As$_{3}$SbSc$_{4}$ (#65)
functional: HSE
calculated band-gap energy: 0.0 eV

Mg$_{3}$Pt$_{4}$Zn (#139)
functional: optPBE-vdW
calculated band-gap energy: 0.0 eV

AuBi$_{3}$Co (#11), +1% equibiaxial strain in (001)
functional: HISS+SOC
calculated band-gap energy: 0.0 eV

PV (#194), hexagonal wurtzite as starting point
functional: HSE
calculated band-gap energy: 0.0 eV

Cd$_{2}$O$_{6}$SrW (#12)
functional: rev-vdW-DF2
calculated band-gap energy: 1.8 eV

MgO$_{4}$Sn$_{3}$ (#38)
functional: HSE
calculated band-gap energy: 1.5 eV

Au$_{6}$In (#123), with the lattice vectors of Au$_{6}$Ag
functional: r²SCAN
calculated band-gap energy: 0.0 eV

Mg$_{3}$N$_{2}$ (#167)
functional: vdW-DF-cx
calculated band-gap energy: 1.3 eV
experimental value: Mg3N2 (anti-bixbyite, Ia-3): band gap 2.8 eV

AlGa$_{2}$P$_{2}$Sb (#8), -2% equibiaxial strain in (100)
functional: TPSSh
calculated band-gap energy: 1.1 eV

post-perovskite GeMgO$_{3}$ (#63)
functional: r2SCAN+D3(BJ)-ATM
calculated band-gap energy: 3.7 eV
experimental value: GeMgO3 (Pbca): optical gap 5.68 eV (polycrystal, 295 K, diffuse reflectance)

Co2NiSi3P6 (C2), -1.2% biaxial strain in the (010) plane
functional: HSE
remark: doubtful
calculated band-gap energy: 0.3 eV

Cu$_{2}$GeMgSe$_{2}$Te$_{2}$ (#42)
functional: evGW@r2SCAN
calculated band-gap energy: 0.6 eV

MgInGaO4 (R3m), -2% biaxial strain in the (0001) plane
functional: WC
calculated band-gap energy: 2.1 eV

NiAs-type MgSe
functional: HSE
calculated band-gap energy: 3.4 eV
experimental value: MgSe (zinc blende, F-43m): band gap 4.05 eV (300 K)

Ti$_{5}$V$_{3}$ (#123)
functional: GGA-PBEsol
calculated band-gap energy: 0.0 eV

Rh$_{2}$Ta$_{3}$Ti (#99)
functional: HSE
calculated band-gap energy: 0.0 eV

Rb$_{4}$SeTe (#123)
functional: PBEsol+D3(BJ)
calculated band-gap energy: 1.7 eV

CdS$_{6}$Zn$_{5}$ (#160)
functional: HSE
calculated band-gap energy: 2.8 eV

As$_{4}$Ga$_{2}$In$_{3}$Sb (#160), +1% equibiaxial strain in (0001)
functional: HSE
calculated band-gap energy: 0.0 eV

Ba$_{2}$Cl$_{2}$MnO$_{2}$ (#139)
functional: r²SCAN
remark: not the ground state
calculated band-gap energy: 0.3 eV

Cd$_{5}$HgSe$_{4}$Te$_{2}$ (#156), uniaxial ε_[11$\bar{2}$0] = +4.5%, ε$_{⊥}$ = 0
functional: M06-2X
calculated band-gap energy: 2.8 eV

CuAu-ordered GaAlN2 (P-4m2)
functional: r2SCAN-L
calculated band-gap energy: 3.0 eV

Ga$_{2}$SSe (#10)
functional: GW (G0W0 from r2SCAN)
calculated band-gap energy: 2.5 eV

Br$_{6}$InK$_{2}$Tl$_{3}$ (#5), +0.5% equibiaxial strain in (001)
functional: HSE
calculated band-gap energy: 3.2 eV

F$_{2}$Ra$_{2}$Se (#139)
functional: HSE
calculated band-gap energy: 3.6 eV

rhombohedral InSe, at 4 GPa
functional: HSE06+D3(BJ)
calculated band-gap energy: 1.3 eV
experimental value: InSe (γ, R3m) at ambient pressure: band gap 1.25 eV (single crystal, 298 K, PL peak energy, exfoliated multilayer flake about 20 nm thick, photoluminescence)

Mg$_{2}$ScZn$_{6}$ (#191)
functional: HSE
calculated band-gap energy: 0.0 eV

Br$_{6}$CdRbSb (#149)
functional: DD-RSH-CAM
calculated band-gap energy: 4.9 eV

AsGa$_{3}$InN$_{3}$ (#156)
functional: WC
calculated band-gap energy: 0.0 eV

O$_{3}$TiZn (#36)
functional: HSE
calculated band-gap energy: 4.1 eV
experimental value: O3TiZn (R-3): band gap 3.06 eV

Ba$_{2}$BiO$_{6}$Sc (#148), +2% biaxial strain parallel to (0001), zero out-of-plane strain
functional: M05-2X
calculated band-gap energy: 6.5 eV

Hg$_{4}$S$_{3}$Te (#160)
functional: HSE
calculated band-gap energy: 0.0 eV